Q: What does PBEsol give for Cs2KVCl6 [Fm-3m]?
A: The formation energy is -1.8 eV/atom.

Q: What does PBEsol give for tetragonal Lu-Pt-Ni compound LuPt2Ni [P4/mmm]?
A: The formation energy is -0.8 eV/atom.

Task: estimate the BLYP result for monoclinic Rb2SnSeTe [P21/m] (remark: doubtful: it includes the strain energy of another functional's geometry).
Answer: formation energy -1.0 eV/atom

Q: What does PET-OMat-S (machine-learned potential) give for Ge2Sn7C [Imm2]?
A: The formation energy is 0.4 eV/atom.

Q: What does r2SCAN give for tetragonal CdHgO2 (cadmium mercury oxide) [I-42d]?
A: The formation energy is -0.7 eV/atom.

Task: estimate the MACE-MPA-0 (machine-learned potential) result for trigonal Hf-Rh-Ni-Al compound Hf2RhNi3Al2 [P3m1].
Answer: formation energy -0.7 eV/atom

Task: estimate the r2SCAN result for Li2USe3 [C2/m] (remark: doubtful: it includes the strain energy of another functional's geometry).
Answer: formation energy -1.5 eV/atom

Task: estimate the LDA result for Pb2MgZnSe4 [Pm] (remark: doubtful: it includes the strain energy of another functional's geometry).
Answer: formation energy -0.6 eV/atom

Task: estimate the r2SCAN result for triclinic Mg3Zn3S5Se [P1].
Answer: formation energy -1.3 eV/atom

Q: What does PBEsol give for rhombohedral Ga5Al2As4Sb3 [R3m]?
A: The formation energy is -0.2 eV/atom.

Q: What does LDA give for monoclinic Ba2Zn4Si3GeO14 [Pm] (remark: doubtful: it includes the strain energy of another functional's geometry)?
A: The formation energy is -2.6 eV/atom.

Q: What does PET-MAD-S 1.6 (machine-learned potential) give for trigonal TaMoSi2C4 [P3m1] (P3m1 chemical order, 30% hetero-pairs)?
A: The formation energy is 0.1 eV/atom.

Q: What does PBEsol give for rhombohedral lanthanum cobalt oxide?
A: The formation energy is -2.4 eV/atom.
In the lab, it shows a formation enthalpy of -1232 kJ/mol (powder, 298.15 K, acid solution calorimetry).

Q: What does PBEsol give for hexagonal caesium bismuthide [P63/mmc]?
A: The formation energy is -0.4 eV/atom.

Q: What does LDA give for Ca2Cu3Zn [R-3m] (remark: doubtful: it includes the strain energy of another functional's geometry)?
A: The formation energy is -0.1 eV/atom.

Q: What does r2SCAN give for PbMg2Se2Te [P3m1]?
A: The formation energy is -1.0 eV/atom.

Task: estimate the LDA result for monoclinic HF3 [P21/m] (remark: doubtful: it relaxed to a cell whose proportions differ from the given one's by over 8%).
Answer: formation energy -0.9 eV/atom

Q: What does HSE06 give for MgCdRh8Zn4Sn2 [I4/mmm]?
A: The formation energy is -0.6 eV/atom.

Task: estimate the r2SCAN result for rhombohedral Pb3CdSnTe5 (lead cadmium tin telluride) [R3m] (R3m chemical order, 21% hetero-pairs).
Answer: formation energy -0.4 eV/atom

Q: What does HSE06 give for trigonal PbCdSnTe3 (lead cadmium tin telluride) [P3m1]?
A: The formation energy is -0.4 eV/atom.

Q: What does HSE06 give for PtPd2Cu6 [C2/m] (remark: doubtful: it includes the strain energy of another functional's geometry)?
A: The formation energy is -0.2 eV/atom.

Q: What does r2SCAN give for trigonal Fe-Al-Zn compound Fe9Al2Zn [P-3m1]?
A: The formation energy is -0.1 eV/atom.

Q: What does r2SCAN give for rhombohedral Ca3Sc4O9 (calcium scandium oxide) [R3]?
A: The formation energy is -3.6 eV/atom.

Q: What does BLYP give for trigonal Co-Au-Sn compound CoAu3Sn4 [P-3m1] (remark: doubtful: it includes the strain energy of another functional's geometry)?
A: The formation energy is 0.0 eV/atom.